First-principles data

Within rev-vdW-DF2, hexagonal Sn$_2$NbSe$_2$ (#194) is found to have a volume of 24 Å³ per atom. Within r²SCAN, CsRh2P2 (I4/mmm) is found to have a volume of 22 Å³ per atom. Within r2SCAN+rVV10, monoclinic ordered CuSe$_{0.5}$S$_{1.5}$ (#4) is found to have a volume of 17 Å³ per atom. tetragonal NaCu$_5$V$_2$S$_8$ (#111) was studied in r²SCAN, where its volume equals 22 Å³ per atom. FeNiB2 (Pmn21) was studied in r²SCAN, where its volume equals 8 Å³ per atom. tetragonal Mg$_6$ZnVO$_8$ (#123) was studied in r2SCAN+U, where its volume equals 9 Å³ per atom. Cu8Al (I4/mmm) was studied in r²SCAN, where its volume equals 12 Å³ per atom. Within r2SCAN+rVV10, rhombohedral InAs (#160) is found to have a volume of 28 Å³ per atom. As measured, InAs (F-43m) has a volume of 27.79 Å³/atom (diffraction). SrLaC4 (P4/mmm) was studied in r²SCAN, where its volume equals 18 Å³ per atom. Within r2SCAN+U, trigonal LiCr(SeO$_3$)$_2$ (#143) is found to have a volume of 13 Å³ per atom. triclinic TlPbBi$_2$NiNb$_3$O$_{13}$ (#1) was studied in r²SCAN, where its volume equals 14 Å³ per atom. cubic Fe$_2$CoNi (#225) was studied in r²SCAN, where its volume equals 12 Å³ per atom. Within r²SCAN, ReO3-type UO$_3$ is found to have a volume of 18 Å³ per atom. As measured, UO3 (Pm-3m) has a volume of 17.82 Å³/atom (diffraction). Within r²SCAN, cubic Lu$_3$HfCu$_4$Sn$_4$ (#215) is found to have a volume of 21 Å³ per atom. LiHf4S7 (R3m) was studied in r2SCAN+rVV10, where its volume equals 20 Å³ per atom. Cd2OS (I-42d) was studied in HSE, where its volume equals 20 Å³ per atom. Within GGA-PBEsol, rhombohedral Ti$_5$Ag$_2$C$_3$ (#166) is found to have a volume of 13 Å³ per atom. orthorhombic ZnAlSbSe (#31) was studied in r2SCAN+rVV10, where its volume equals 26 Å³ per atom. Within r²SCAN, CsAlO2 (C2/c) is found to have a volume of 20 Å³ per atom. When CsAlO2 (Fd-3m) is measured, the volume is 16.60 Å³/atom (diffraction). triclinic (Se$_4$)(SO$_3$F)$_2$ (#2) was studied in HSE06+D3, where its volume equals 17 Å³ per atom. Mg(VO)2(PO4)2 (P21/c) was studied in r2SCAN+U, where its volume equals 11 Å³ per atom. Within r²SCAN, monoclinic Li$_2$TiWN$_4$ (#7) is found to have a volume of 12 Å³ per atom. Within r²SCAN, TiNb5GeSb (Pmm2) is found to have a volume of 18 Å³ per atom. Within r²SCAN, rhombohedral Ti$_3$C$_2$Cl$_2$ (#166) is found to have a volume of 14 Å³ per atom. Within r²SCAN, In2Bi3 (I-43d) is found to have a volume of 33 Å³ per atom. Within r²SCAN, orthorhombic Sr$_2$LaAlGe$_2$O$_9$ (#63) is found to have a volume of 15 Å³ per atom. Within r²SCAN, Be2Ga2SnO7 (Cmc21) is found to have a volume of 11 Å³ per atom. tetragonal Sr$_2$RhO$_4$ (#142) was studied in r²SCAN, where its volume equals 14 Å³ per atom. cubic Mg$_4$V$_6$N$_{12}$Te (#217) was studied in r²SCAN, where its volume equals 15 Å³ per atom. Within r2SCAN+rVV10, tetragonal ZnCoS$_2$ (#122) is found to have a volume of 19 Å³ per atom. Within GGA-PBEsol, trigonal TiV$_2$C$_3$ (#164) is found to have a volume of 9 Å³ per atom. Within r²SCAN, cubic Ba$_2$MgNbO$_6$ (#225) is found to have a volume of 14 Å³ per atom.